Simulation summary

DFT (PBEsol) run on A15 V3Si [Pm-3n] finished: average volume per atom = 12.6 A^3/atom [measured: volume = 13.24 Å³/atom (diffraction)]
DFT (PBE) run on ordered WSi₀.₅Ge₁.₅ [Amm2] finished: average volume per atom = 15.0 A^3/atom
MACE-MPA-0 (machine-learned potential) run on NiAs-type nickel bismuthide [P6₃/mmc] finished: average volume per atom = 19.9 A^3/atom
AM05 run on zinc-blende Si₀.₅Ge₀.₅ [F-43m] finished: average volume per atom = 21.7 A^3/atom
DFT (PBE) run on GeSn2SiO8 [P3] finished: average volume per atom = 20.5 A^3/atom
PET-OMat-S (machine-learned potential) run on Hf₄AuZn [C2/m] finished: average volume per atom = 20.2 A^3/atom
GFN1-xTB (tight binding) run on ordered Si₀.₅Sn₀.₅ [Cm] finished: average volume per atom = 27.1 A^3/atom
DFT (PBE) run on SnGe [R-3m] finished: average volume per atom = 29.9 A^3/atom
DFT (PBEsol) run on Suzuki phase Na₆MnCl₈ finished: average volume per atom = 23.1 A^3/atom [measured: volume = 23.59 Å³/atom (diffraction)]
DFT (PBEsol) run on Mg5Zn3 [Amm2] finished: average volume per atom = 18.4 A^3/atom
DFT (PBEsol) run on 3R-copper(I) gallium oxide finished: average volume per atom = 10.9 A^3/atom [measured: volume = 11.32 Å³/atom (diffraction)]
DFT (LDA) run on BaGaO2F [P4/mmm] finished: average volume per atom = 12.4 A^3/atom
PET-OMAD-S (machine-learned potential) run on InGaS₃ [R32] finished: average volume per atom = 20.0 A^3/atom
MACE-MPA-0+D3(BJ) (machine-learned potential) run on SrPbZr₂O₆ [P4mm] finished: average volume per atom = 14.8 A^3/atom
MACE-MPA-0 (machine-learned potential) run on TiRuO₄ [Cmmm] finished: average volume per atom = 10.9 A^3/atom
DFT (PBE) run on ordered Ga₀.₂Al₀.₈Sb [R3m] finished: average volume per atom = 30.2 A^3/atom